Simulation summary

crystal, space group, case, theory, remark, result, experiment
Ca2ScO3, Immm, -, DFT-r2SCAN, -, cell length a 3.270 Å; unit cell dimension b 4.667 Å; lattice constant c 9.931 Å; ρ 3.793 g/cc; average nearest-neighbour interatomic distance 2.279 Å, -
Hf3Rh6Zn2Ga, Immm, -, DFT-r2SCAN, -, cell length a 4.394 Å; unit cell dimension b 6.284 Å; lattice constant c 13.17 Å; ρ 12.36 g/cc; average nearest-neighbour interatomic distance 2.692 Å; minimum first-shell coordination distance d_min of Zn 2.704 Å, -
AlB2, P6/mmm, [0001] axis strained uniaxially by +1%, DFT-r2SCAN, -, cell length a 2.994 Å; lattice constant c 3.294 Å; ρ 3.156 g/cc; average nearest-neighbour interatomic distance 1.948 Å; minimum first-shell coordination distance d_min of B 1.729 Å; maximum first-shell B–neighbour separation r_max 1.729 Å, "unstrained AlB2 (hexagonal, P6/mmm): a = 3.003, c = 3.251 Å, density = 3.19 g/cm³ (X-ray)"
MgCuZnCdSe4, I-4, at 2 GPa, DFT-r2SCAN, -, cell length a 5.767 Å; lattice constant c 11.38 Å; ρ 5.105 g/cc; average nearest-neighbour interatomic distance 2.432 Å; minimum first-shell coordination distance d_min of Se 2.376 Å; maximum first-shell Se–neighbour separation r_max 2.613 Å, -
SrZnSi, P63/mmc, -, DFT-r2SCAN, -, cell length a 4.271 Å; lattice constant c 9.050 Å; ρ 4.206 g/cc; average nearest-neighbour interatomic distance 2.760 Å, "a = 4.3, c = 9.02 Å (Ni2In type, X-ray diffraction), density = 4.13 g/cm³ (Ni2In type, direct density measurement)"
KIrSe2, R3m, -, DFT-r2SCAN, -, cell length a 3.866 Å; lattice constant c 21.45 Å; ρ 6.984 g/cc; average nearest-neighbour interatomic distance 2.708 Å, -
Pd2In3, P-3m1, -1.6% biaxial strain in the (0001) plane, DFT-r2SCAN, "doubtful: the k-mesh, or the interpolation on it, may be too coarse", cell length a 4.475 Å; lattice constant c 5.649 Å; minimum first-shell coordination distance d_min of In 2.724 Å; relative change in the (0001) interplanar spacing 1.343 %, "unstrained Pd2In3 (D5_13, P-3m1): a = 4.52, c = 5.49 Å"
TiSi3C4, P-4m2, -, DFT-r2SCAN, -, cell length a 3.132 Å; lattice constant c 8.991 Å; ρ 3.393 g/cc; average nearest-neighbour interatomic distance 1.908 Å, -
LaHCl2, R3m, -, HSE06+D3, -, cell length a 4.030 Å; lattice constant c 19.75 Å; ρ 3.780 g/cc; average nearest-neighbour interatomic distance 2.623 Å, -
GaTe, Cm, -, rVV10, -, cell length a 7.215 Å; unit cell dimension b 4.172 Å; lattice constant c 8.732 Å; ρ 5.190 g/cc; average nearest-neighbour interatomic distance 2.601 Å; Te–neighbour distance averaged over the 3 closest atoms 2.725 Å, "GaTe (monoclinic, C2/m): density = 5.44 g/cm³"
Co3Ga2Ge, Cmmm, -, DFT-r2SCAN, -, cell length a 4.045 Å; unit cell dimension b 12.15 Å; lattice constant c 2.858 Å; ρ 9.193 g/cc; average nearest-neighbour interatomic distance 2.448 Å; minimum first-shell coordination distance d_min of Co 2.417 Å, -
Ni2GeO4, Fd-3m, at 8 GPa, DFT-HSE06, -, cell length a 8.132 Å; ρ 6.274 g/cc; average nearest-neighbour interatomic distance 1.838 Å; minimum first-shell coordination distance d_min of Ni 2.033 Å; maximum first-shell Ni–neighbour separation r_max 2.033 Å; relative volume change -3.511 %, "Ni2GeO4 (Fd-3m) at ambient pressure: a = 8.224 Å (295 K, synchrotron powder XRD)"
Hf2ZrTiSe8, C2/m, -, r2SCAN+rVV10, -, cell length a 12.33 Å; unit cell dimension b 7.432 Å; lattice constant c 8.908 Å; ρ 6.352 g/cc; average nearest-neighbour interatomic distance 2.618 Å; interaxial angle β in the conventional cell 133.8 °, -
Hf2ZrTaSi2, Fmm2, -, DFT-r2SCAN, -, cell length a 5.181 Å; unit cell dimension b 9.045 Å; lattice constant c 9.207 Å; ρ 10.55 g/cc; average nearest-neighbour interatomic distance 2.694 Å, -
CaFe2O4-type SrIn2O4, -, [001] axis strained uniaxially by +2.4%, DFT-r2SCAN, -, cell length a 9.776 Å; unit cell dimension b 3.256 Å; lattice constant c 11.81 Å; ρ 6.738 g/cc; average nearest-neighbour interatomic distance 2.240 Å; minimum first-shell coordination distance d_min of In 2.172 Å, "SrIn2O4 (Pnma): a = 9.809, b = 3.265, c = 11.449 Å (diffraction, on the paper's own axes)"
In3N2P, P3m1, [11-20] axis strained uniaxially by +3%, DFT-r2SCAN, -, cell length a 3.735 Å; lattice constant c 18.28 Å; ρ 5.949 g/cc; average nearest-neighbour interatomic distance 2.246 Å; minimum first-shell coordination distance d_min of In 2.167 Å; maximum first-shell In–neighbour separation r_max 2.518 Å, -
Mg2YNi2, I4/mmm, -, DFT-r2SCAN, -, cell length a 3.993 Å; lattice constant c 11.43 Å; ρ 4.643 g/cc; average nearest-neighbour interatomic distance 2.563 Å, -
CaMg2P2, P-3m1, -, DFT-r2SCAN, -, cell length a 4.228 Å; lattice constant c 6.952 Å; ρ 2.325 g/cc; average nearest-neighbour interatomic distance 2.651 Å, -
AlNbO4, Cmmm, -1% biaxial strain in the (100) plane, DFT-HSE06, -, cell length a 6.370 Å; unit cell dimension b 6.425 Å; lattice constant c 2.947 Å; ρ 5.064 g/cc; average nearest-neighbour interatomic distance 1.924 Å; minimum first-shell coordination distance d_min of Al 1.916 Å, -
BaSrNBr, R3m, -, DFT-r2SCAN, -, cell length a 3.993 Å; lattice constant c 23.07 Å; ρ 4.986 g/cc; average nearest-neighbour interatomic distance 2.827 Å, -
MgHgSn2As3P, P1, (001) in-plane biaxial strain of +0.75%, DFT-r2SCAN, -, cell length a 6.089 Å; unit cell dimension b 6.133 Å; lattice constant c 7.285 Å; ρ 5.428 g/cc; average nearest-neighbour interatomic distance 2.576 Å; minimum first-shell coordination distance d_min of Mg 2.550 Å, -
Nb3Au2, I4/mmm, (001) in-plane biaxial strain of +1.2%, DFT-r2SCAN, -, cell length a 3.443 Å; lattice constant c 15.12 Å; ρ 12.47 g/cc; average nearest-neighbour interatomic distance 2.861 Å; minimum first-shell coordination distance d_min of Nb 2.858 Å; maximum first-shell Nb–neighbour separation r_max 3.443 Å, "unstrained Nb3Au2 (I4/mmm): a = 3.38, c = 15.18 Å (diffraction)"
tellurobismuthite (Bi2Te3), -, -, r2SCAN+D3(BJ), -, cell length a 4.393 Å; lattice constant c 31.37 Å; ρ 7.607 g/cc; average nearest-neighbour interatomic distance 3.098 Å; minimum first-shell coordination distance d_min of Te 3.059 Å; maximum first-shell Te–neighbour separation r_max 3.255 Å, "a = 4.386, c = 30.495 Å (rhombohedral tetradymite, hexagonal setting, diffraction), density = 7.74 g/cm³ (tellurobismuthite)"
Cu2InAlS4, I-42m, -, DFT-r2SCAN, -, cell length a 5.416 Å; lattice constant c 10.74 Å; ρ 4.188 g/cc; average nearest-neighbour interatomic distance 2.306 Å, -
VRh2Sn, I4/mmm, -, DFT-r2SCAN, -, cell length a 4.110 Å; lattice constant c 7.193 Å; ρ 10.26 g/cc; average nearest-neighbour interatomic distance 2.731 Å; V–neighbour distance averaged over the 12 closest atoms 2.789 Å, "a = 4.062, c = 7.291 Å (diffraction)"
Al5N4P, Imm2, -, DFT-r2SCAN, -, cell length a 3.228 Å; unit cell dimension b 16.46 Å; lattice constant c 4.500 Å; ρ 3.081 g/cc; average nearest-neighbour interatomic distance 1.938 Å; Al–neighbour distance averaged over the 2 closest atoms 1.918 Å, -
RhAl3, P4/nmm, -, DFT-r2SCAN, doubtful, cell length a 2.905 Å; lattice constant c 14.10 Å; average nearest-neighbor distance at the 12-coordinate Rh site 2.676 Å, -
YScIn2N4, R-3m, -, DFT-r2SCAN, -, cell length a 3.344 Å; lattice constant c 31.82 Å; ρ 6.782 g/cc; average nearest-neighbour interatomic distance 2.331 Å, -
TaSnSe2, P-6m2, -, DFT-r2SCAN, -, cell length a 3.437 Å; lattice constant c 9.242 Å; ρ 8.038 g/cc; average nearest-neighbour interatomic distance 2.681 Å; minimum first-shell coordination distance d_min of Ta 2.587 Å; maximum first-shell Ta–neighbour separation r_max 2.587 Å, -
HgGa4P4Te, R3m, (0001) in-plane biaxial strain of -2.4%, DFT-r2SCAN, -, cell length a 3.850 Å; lattice constant c 51.00 Å; ρ 5.563 g/cc; average nearest-neighbour interatomic distance 2.390 Å; minimum first-shell coordination distance d_min of Ga 2.354 Å; maximum first-shell Ga–neighbour separation r_max 2.618 Å, -
double perovskite NaLa2TaO6, -, [100] axis strained uniaxially by +3%, DFT-r2SCAN, -, cell length a 5.863 Å; unit cell dimension b 5.911 Å; lattice constant c 9.925 Å; ρ 6.840 g/cc; average nearest-neighbour interatomic distance 2.106 Å; minimum first-shell coordination distance d_min of La 2.387 Å, -
TlSiS3, P-31m, (0001) in-plane biaxial strain of +0.5%, r2SCAN+D3(BJ), -, cell length a 6.353 Å; lattice constant c 6.532 Å; ρ 4.781 g/cc; average nearest-neighbour interatomic distance 2.257 Å; minimum first-shell coordination distance d_min of Si 2.129 Å; maximum first-shell Si–neighbour separation r_max 2.297 Å, -